First-principles data

ScPd5Ge2 (Immm) by HSE06 => calculated band gap E_g 0.0 eV
La2Si2O7 (P1), P substitutional on O (site 1 of 14), 1 in 28 by DD-r2SCANH (remark: doubtful) => calculated maximum bandgap in the neighbourhood of the Fermi energy 3.377 eV
Cs2WO2F4 (C2/m), (010) surface, 12.3 Å film by HSE06 => calculated direct gap E_g,dir 4.172 eV
Y2ZrAs3 (I4/mmm), (110) surface, 11.2 Å film by mBEEF => calculated band gap E_g 0.0 eV
Ti2PtSiGe (Pmc21) by r2SCAN+SOC => electronic density of states near the Fermi level (within about 0.4 eV) 0.603 states/eV per atom, ΔH_mix relative to Ti2PtSi2 (P4/mbm) and Ti2PtGe2 (P4/mbm) -0.864 meV/atom
Nb4VRu (P4/mmm), (101) surface, 9.0 Å film by r2SCAN => mean distance to the closest neighbouring atom 2.636 Å, film thickness measured between the outermost atomic centers 7.834 Å, smallest interatomic separation 2.526 Å
Hf3Zr3Nb2N8 (C2/m), neutral C interstitial, 48-atom cell by MS1 => electronic density of states near the Fermi level (within about 0.4 eV) 0.295 states/eV per atom
HfV2MoO6 (R3), Ta substitutional on vanadium (site 1 of 2), 1 in 8 by MS2 (remark: doubtful) => total spin moment per cell 8 Bohr magnetons, max. atomic spin moment m_s 2.320 Bohr magnetons
Cu7Zn (Fm-3m), neutral Cu vacancy (next to 12 Cu), 32-atom cell by vdW-DF => electronic density of states near the Fermi level (within about 0.4 eV) 0.291 states/eV per atom
BaW4O12 (Im-3m), Sn substituting for W, 1 in 8 by r2SCAN => electronic density of states near the Fermi level (within about 0.4 eV) 0.089 states/eV per atom
Y4PdNi (C2/c), (001) surface, 7.7 Å film by HSE06 (remark: doubtful: it includes the strain energy of another functional's geometry) => surface formation energy 1.0 J/m²
Sc4Pt2AgZn (R-3m), (11-20) surface, 11.6 Å film by HISS => electronic density of states near the Fermi level (within about 0.2 eV) 0.489 states/eV per atom
Ca2ZnO3 (Cmc21) by rigid-ion Morse (force field) => Hill shear modulus 24.52 GPa, Hill Young's modulus E_H 67.91 GPa, Poisson's ratio (Hill) 0.385, speed of sound (longitudinal, polycrystalline) 6.019 km s⁻¹, polycrystalline transverse sound velocity 2.602 km s⁻¹, Debye temperature from elastic constants 356.5 K
MgScCo4B4 (P4/mmm), neutral Co-on-B antisite (site 1 of 2), 40-atom cell by r2SCAN => electronic density of states near the Fermi level (within about 0.4 eV) 0.481 states/eV per atom
Pt2NiCuAl6 (P3m1) by PBEsol => electronic density of states near the Fermi level (within about 0.4 eV) 0.206 states/eV per atom
Sc3Zr (P4/mmm), (110) surface, 6.8 Å film by PET-OMat-S (machine-learned potential) => surface formation energy 1.1 J/m²
Ti2PtSi2 (P4/mbm), neutral B interstitial, 30-atom cell, from the pure elements by PBEsol => defect formation enthalpy ΔH_f 0.8 eV
GeSe (R-3m), two-dimensional (2D) nanosheet, 3 layers by LDA (VWN) => effective mass of electrons 0.27 m_e
KTlCdSnTe4 (I222), (010) surface, 16.8 Å film by PBEsol => ionization potential 5.5 eV
Pt2PdCu3 (P4/mmm) by LDA => electronic density of states near the Fermi level (within about 0.4 eV) 1.047 states/eV per atom
La2Pd4As3P (P-4m2), Au substitutional on Pd (site 1 of 3), 1 in 16 by PBEsol => electronic density of states near the Fermi level (within about 0.4 eV) 0.359 states/eV per atom
Ce2Mn3FeGe4 (C222) by PBEsol => calculated density 8.018 g/cm³, mean distance to the closest neighbouring atom 2.519 Å, lattice parameter a 5.557 Å, length of lattice vector b 10.61 Å, unit-cell edge length c 5.557 Å, average distance between Fe and its 4 nearest neighbours 2.379 Å
NiWO4 (P2/c) by WC (remark: not the ground state) => max. atomic spin moment m_s 1.564 Bohr magnetons; vs measured: ordered moment = 2.25 μB (for Ni, by neutron diffraction, on a single crystal)
InSnBr3 (R-3), (10-11) surface, 12.8 Å film by PBEsol => mean distance to the closest neighbouring atom 2.880 Å, film thickness measured between the outermost atomic centers 11.20 Å, smallest interatomic separation 2.682 Å